At the HSE06 level, Sn2SO3 in R-3m shows a calculated band gap of 3.18 eV.

At the HSE06 level, PbGeSe$_{3}$ in P2/m, monoclinic shows a calculated band gap of 0.00 eV.

At the HSE06 level, the La$_{4}$Zn$_{3}$Ga (11$\bar{2}$0) surface in R$\bar{3}$m, rhombohedral (5.2 Å slab) shows a calculated band gap of 0.00 eV.

At the HSE06 level, the Ag$_{3}$AuSe$_{2}$ (10$\bar{1}$0) surface in R32, rhombohedral (4.2 Å slab) shows a calculated band gap of 2.22 eV. When bulk Ag3AuSe2 (I4132) is measured, the band gap is 0.9 eV (powder, diffuse reflectance).

At the LDA level, the Ti$_{5}$Sb (0 1 0) surface in Cmmm, orthorhombic (19.5 Å slab) shows a calculated band gap of 0.00 eV.

At the HSE06 level, the (11-20) surface of Fe3Ga2 in R-3m (4.0 Å film) shows a calculated band gap of 0.00 eV.

According to HISS, the (110) surface of SrZrPd2 in P4/mmm (4.8 Å film) has a calculated band gap of 0.00 eV.

At the r2SCAN level, the Ta$_{4}$AuC$_{2}$As (11$\bar{2}$0) surface in P$\bar{6}$m2, hexagonal (4.8 Å slab) shows a calculated band gap of 0.00 eV.